{"compound": "zinc tetraphosphide", "space_group": "P4_12_12, #92", "system": "ε_[100] = +1.2%, uniaxial", "method": "GGA-PBEsol", "remark": "doubtful", "CBM effective mass [m_0]": 0.53}
{"compound": "MoO6W", "space_group": "Cmm2, #35", "system": "+3% axial strain along [001] at fixed cross-section", "method": "GGA-PBE", "remark": "doubtful", "CBM effective mass [m_0]": 0.41}
{"compound": "sphalerite-type cadmium(II) selenide", "system": "-1% equibiaxial strain in (001)", "method": "r2SCAN+rVV10", "CBM effective mass [m_0]": 0.09, "measured": "CdSe (F-43m): electron mass 0.119 m_e (film, doped, 10.5 nm, 4.2 K, cyclotron resonance)"}
{"compound": "Ga3In5S8", "space_group": "C2, #5", "method": "AM05", "CBM effective mass [m_0]": 0.32}